formula  symmetry  theory  result  experimental value
pyrite-type SiP2  Pa-3  the RPA on formation and cohesion (on r2SCAN's orbitals)  atomisation energy per atom within the random phase approximation (RPA) 3.88 eV/atom; formation energy in the random phase approximation -0.16 eV/atom  -
Ti4Tc3Pt  Pmmm, no. 47  r2SCAN+DMFT at 600 K with a fixed double counting  relative DMFT spectral weight of the magnetic ions at the poorer gap edge (taken as 0 for no gap or a gap set by a wide band) 0.00 %  -
KC3O5N4H  P-1, no. 2  r2SCAN  V/N 12.4 Å³ per atom  volume 12.18 Å³/atom (173 K, diffraction)
CuCrS2(11-20) slab  R3m, no. 160  r2SCAN  γ_surf 0.76 J/m2  -
YAl3N4  Cm  evGW0 from r2SCAN  minimum direct band gap (evGW0) 4.84 eV  -
ZrMnSi2  Immm  r2SCAN+DMFT at 600 K with a fixed double counting, paramagnetic  charge gap of the paramagnetic DMFT solution 0.0 eV; max. local √⟨m_z²⟩ (DMFT) 2.14 Bohr magnetons; max. long-lived local moment m_z (DMFT, PM phase) 1.00 Bohr magnetons  -
GeSiTe3  P-31m, no. 162  r2SCAN+rVV10  first-step O2 uptake by mass 6.6 %  -
PbZrO4  P2/c, no. 13  an optimally tuned hybrid with spin-orbit coupling  computed band-gap energy 3.58 eV  -